Simulation summary

At the r2SCAN+U level, NaCo3O6 [C2] shows a bulk modulus K of 76 GPa.

At the r2SCAN level, Zr2PtAl3 [R-3m] shows a bulk modulus K of 146 GPa.

At the r2SCAN level, EuAg4Ga [P-6m2] shows a bulk modulus K of 74 GPa.

At the r2SCAN+rVV10 level, C2H2N6 [P21/c] shows a bulk modulus K of 27 GPa.

According to r2SCAN, Fe3Pd8 [C2/m] has a bulk modulus K of 184 GPa.

At the r2SCAN level, PaCr2B6 [Immm] shows a bulk modulus K of 270 GPa.

According to PBEsol, WC-type ruthenium monoboride has a bulk modulus K of 333 GPa. When RuB (P-6m2) is measured, the bulk modulus is 261 GPa (powder).

At the r2SCAN+rVV10 level, Mg2GaCr3S8 [R-3m] shows a bulk modulus K of 89 GPa.

At the r2SCAN level, LaAuS2 [Pnnm] shows a bulk modulus K of 52 GPa.

At the r2SCAN+rVV10 level, BaPb3O4 [P-62c] shows a bulk modulus K of 38 GPa.

At the r2SCAN+rVV10 level, Bi3InSn2Se8 [C2/m] shows a bulk modulus K of 36 GPa.

According to r2SCAN+rVV10, K2Pb2O3 [I213] has a bulk modulus K of 28 GPa.

According to r2SCAN, Hf2Ti3Ge4 [Pnma] has a bulk modulus K of 145 GPa.

At the r2SCAN level, Ho2Ni2In [P4/mbm] shows a bulk modulus K of 92 GPa.

At the r2SCAN level, Ti8CN2 [C2/m] shows a bulk modulus K of 169 GPa.

At the r2SCAN level, YRh2Ge2 [I4/mmm] shows a bulk modulus K of 145 GPa.